ordered AgTe0.25Se0.25S1.5 in P1; GAM; E_onset (α = 10 μm⁻¹): 2.373 eV; R(589 nm): 26.43 %; refractive index at 589 nm: 3.105; k at 589 nm: 0.174; refractive index at 193 nm: 2.138; k at 193 nm: 1.095
CuSnSb2 in I-42d, +1.5% (001) biaxial strain; SevenNet-l3i5 (machine-learned potential); energy relative to the unstrained structure: 1.502 meV per atom; mean in-plane stress (negative in compression): 0.535 GPa
V4Re5 in I4/mmm; PET-OMat-S (machine-learned potential); volume: 14 A^3/atom
NiPd3InBi in P3m1; r2SCAN meta-GGA; mass density: 11.44 g/cc; mean nearest-neighbour distance: 2.692 Å; unit-cell edge length a: 4.580 Å; c: 5.606 Å; mean Pd-site bond distance (CN = 10): 2.872 Å
Ba2AuSe2Br in R-3m; vdW-DF (remark: doubtful); hole conductivity effective mass (directional harmonic mean): 2.157 m₀
TiPdSi in P-62m; MACE-MPA-0 (machine-learned potential); formation energy: -0.8 eV per atom
La2ZnPtO6 in P21/c; MACE-MPA-0 (machine-learned potential); B0: 140 GPa
RbAuF4 in P4/mmm, pressure: 2.5 GPa; r2SCAN meta-GGA; volume: 18 A^3/atom [expt.: RbAuF4 (I4/mcm) at ambient pressure: volume 18.86 Å³/atom (diffraction)]
Sn4Ge2S3Te3 in P2/m, pressure: 6 GPa; GGA-PBEsol; volume: 24 A^3/atom
Zr2Ti3Ge4 in P2_1/c; r2SCAN meta-GGA; calculated bandgap energy: 0.0 eV
V2Cr2Al5 in Immm, +2% biaxial strain in the (001) plane, other dimensions held; GGA-PBEsol; average DOS within approximately ±0.2 eV of the Fermi level: 0.766 states/eV per atom; spin polarization near the Fermi level: -4.79 %; maximum local spin moment: 1.322 μ_B; energy relative to the unstrained structure: 10.03 meV per atom; mean in-plane stress (negative in compression): 5.607 GPa
MoFeIrGe in F-43m; GGA-PBEsol (remark: not the ground state); average DOS within approximately ±0.2 eV of the Fermi level: 1.091 states/eV per atom; average electron speed at the Fermi level: 2.181 10⁵ m/s; spin polarization near the Fermi level: -16.46 %; Hill-averaged shear modulus GH: 78.51 GPa; Hill Young's modulus EH: 212.3 GPa; C11: 326.7 GPa